Simulation summary

Crystal & Space group & Functional & Calculated electronic band gap [eV] & lab value \\
\hline
Rb2BaOsO6 & R-3 & hybrid DFT (HSE06) & 2.22 & - \\
Cs4ZnBi2 & C222_1 & hybrid DFT (HSE06) & 0.93 & - \\
tetragonal spinel FeCr2O4 & - & GW (G₀W₀@r2SCAN) & 1.61 & FeCr2O4 (Fddd): band gap = 2.5 eV (single crystal, 10 K, optical conductivity onset from reflectivity) \\
YZnInTe3 & P2_1/m & hybrid DFT (HSE06) & 1.11 & - \\